Simulation summary

* Pt1 S2 Sn1 Te2 (space group P3m1), Sn-site Ga, 25% Ga: r2SCAN+rVV10 density of states within about 0.4 eV of the Fermi level 0.198 states/eV per atom
* Cd1 In5 Pd2 (space group Amm2): DFT (r2SCAN) (remark: doubtful: the cell and its end members may not have kept one structure) energy of mixing from PdIn3 and PdCd3 in the Cmcm structure -7.192 meV/atom
* Al2 Bi1 Sb1 (space group I-42d), (110)-oriented surface, 4.4 Å film: r2SCAN+rVV10 surface energy 0.6 J/m²
* F8 Hf1 Sn2, neutral vacant F site (site 3 of 3) in a sheet, 33-atom cell: r2SCAN+D3(BJ) theoretical widest gap near the Fermi level 2.391 eV, theoretical gap between filled and empty levels 1.338 eV
* zircon-type ScAsO4 (space group I41/amd): DFT (PBEsol) elastic constant C33 360.7 GPa, elastic constant C44 82.29 GPa, Poisson's ratio (Hill average) 0.300, longitudinal speed of sound in a polycrystal 7.582 km/s, transverse speed of sound in a polycrystal 4.051 km/s, elastic Debye temperature 594.4 K
* Ge2 Sb3 Sc1 Te8 (space group Cm), 2D sheet, 2 layers: r2SCAN+rVV10 (remark: doubtful) work function 4.6 eV
* Ta2Mo2WCrN6 (space group Cm): DFT (PBEsol) volume 10 Å³ per atom
* Cu4 La2 Si3 Zn1 (space group C222), Si-site Pb (4-fold site), 1 in 9: DFT (r2SCAN) lattice constant a 5.934 Å, lattice constant b 5.940 Å, lattice constant c 10.04 Å, mean distance from the doped site to its 4 nearest neighbours 2.670 Å, change in volume per atom 2.645 %
* Ag1 As5 Ba8 (space group I-4), neutral Ag-on-As antisite (site 1 of 2), 28-atom cell: MS0 (remark: doubtful: the moment doesn't fit the electron count, so bands are partly filled on this k-mesh) net spin moment of the cell 1.24 μB, largest spin moment on one atom 0.017 μB
* RuSn (space group Pm-3m), (110) surface, 18.1 Å film: DFT (r2SCAN) surface energy 1.0 J/m²
* Al8 Ir2 Rh1 (space group Immm), (001)-oriented surface, 11.4 Å film: SOGGA (remark: doubtful: it includes the strain energy of another functional's geometry) surface energy 2.0 J/m²
* ScPt2Zn3 (space group P6/mmm): SCAN+rVV10 density of states within about 0.4 eV of the Fermi level 0.452 states/eV per atom
* Ir1 Pd4 Pt5 Si5 (space group C2), far pair: r2SCAN+SOC density of states within about 0.4 eV of the Fermi level 0.306 states/eV per atom
* As3 Ga6 P1 Sb2 (space group C2), Ga-site Si (next to 2 As, 1 P and 1 Sb), 1 in 24: DFT (PBEsol) (remark: doubtful) substitution energy 0.9 eV
* In3Al2As5 (space group C2/m), neutral In-on-Al antisite, 30-atom cell: GAM density of states within about 0.4 eV of the Fermi level 0.474 states/eV per atom
* Br3 Cs1 K2 (space group Immm), (010)-oriented surface, 13.7 Å film: hybrid DFT (HSE06) mean distance to the nearest neighbour 3.376 Å, distance between the film's outermost nuclei 10.84 Å, shortest distance between two atoms 3.324 Å
* Ba1 Ga6 Ni4 (space group P-6m2), neutral vacant Ga site (12-fold site), 33-atom cell: hybrid DFT (HSE06) density of states within about 0.4 eV of the Fermi level 0.348 states/eV per atom
* Sr3IrN3 (space group P63/m), (0001) surface, 5.2 Å film: hybrid DFT (HSE06) density of states within about 0.2 eV of the Fermi level 0.878 states/eV per atom
* As1 Ga2 N1 (space group Pm), neutral vacant Ga site (site 3 of 6), 24-atom cell, from the pure elements: DFT (r2SCAN) formation energy 2.0 eV
* ScPd7As2 (space group I4/mmm), (100) surface, 4.0 Å film: DFT (PBEsol) surface energy 1.5 J/m²
* Mg1 S3 Te2 Zn4 (space group R3m): DFT (r2SCAN) formation energy -0.8 eV per atom
* Al1 Ca2 Ga1 Ir2 (space group C2/c), Ir-site Ru, 1 in 8: DFT (r2SCAN) lattice constant a 8.360 Å, lattice constant b 13.89 Å, lattice constant c 5.912 Å, mean distance from the doped site to its 4 nearest neighbours 2.490 Å, change in volume per atom -0.128 %
* Al4 Ga1 Y5 (space group P4/mmm): MACE-MPA-0 (machine-learned potential) formation energy -0.5 eV per atom
* Au1 Ni3 Sb8 (space group R-3): DFT (PBEsol) lowest optical phonon at the zone centre (negative if imaginary) 61.67 cm⁻¹
* As2 Au1 Pd1 Sr1, thin (100)-oriented layer, about 9 Å thick (on the ordered crystal's own axes): HISS+SOC density of states within about 0.2 eV of the Fermi level 0.292 states/eV per atom
* Be2 P2 Sr1 (space group I4/mmm), (101)-oriented surface, 10.5 Å film: DFT (PBEsol) surface energy 0.8 J/m²
* Au8 Ga3 Sn2 (space group C2/m), Ga-site Ge (8-fold site), 1 in 6: MS1 density of states within about 0.4 eV of the Fermi level 0.302 states/eV per atom
* VCr2 (space group I4/mmm), (001) surface, 4.3 Å film: DFT (LDA) (remark: doubtful) work function 4.2 eV
* Pt2 Ru1 (space group I4/mmm), (001)-oriented surface, 11.7 Å film: hybrid DFT (HSE06) (remark: doubtful: it includes the strain energy of another functional's geometry) surface energy 1.9 J/m²
* digallium pentatelluride (Ga$_{2}$Te$_{5}$) (space group C2/m), 2D sheet, 1 layer: HSE06+D3 theoretical band gap 1.5 eV; vs experimental value: Ga2Te5 (I4/m): smallest direct gap = 1.36 eV (film, optical absorption corrected for scattering)
* Au1 Pd2 Sr4 (space group R-3m): DFT (r2SCAN) density of states within about 0.4 eV of the Fermi level 0.542 states/eV per atom
* C4 Fe1 Sc3 (space group Immm): DFT (r2SCAN) formation energy -0.6 eV per atom